Calculated properties

* barium silicide (BaSi₂) (space group P4₃32), -2% biaxial strain in the (111) plane: DFT-r2SCAN (remark: doubtful: the gap is so narrow that the bands may be crossed or inverted) computed smallest valence-to-conduction band gap at the same k-point 0.161 eV; vs measured: BaSi2 (Pnma): smallest direct gap 1.39 eV (film, 500 nm, 295 K, direct absorption edge from photocurrent spectrum)
* ordered Cd₀.₅Zn₀.₅S (space group P3m1), +2% biaxial strain in the (0001) plane: DFT-HSE06 computed smallest valence-to-conduction band gap at the same k-point 2.329 eV
* ordered LiMg₀.₅Zn₀.₅N (space group R3m), +4.5% shear strain between [11-20] and [1-100]: DFT-HSE06 computed smallest valence-to-conduction band gap at the same k-point 2.556 eV
* SnS2 (space group R-3m), -0.8% biaxial strain in the (0001) plane: N12-SX computed smallest valence-to-conduction band gap at the same k-point 2.563 eV; vs measured: unstrained SnS2 (CdI2 type, P-3m1): smallest direct gap 2.88 eV (single crystal, forbidden direct transitions, optical absorption)
* yttrium indate (YInO₃) (space group P6₃/mmc): DFT-HSE06 computed smallest valence-to-conduction band gap at the same k-point 3.979 eV
* Ca₂In₄SO₇ (space group R3m): DSH computed smallest valence-to-conduction band gap at the same k-point 3.630 eV
* BaPbTe₂ (space group R3̄m), on the lattice of SrPbTe2: DFT-HSE06 computed smallest valence-to-conduction band gap at the same k-point 2.218 eV
* rock-salt burnt lime, -2% biaxial strain in the (111) plane: AM05 computed smallest valence-to-conduction band gap at the same k-point 3.885 eV; vs measured: unstrained CaO (NaCl type, Fm-3m): smallest direct gap 6.88 eV (single crystal, 2 K, direct gap at X point)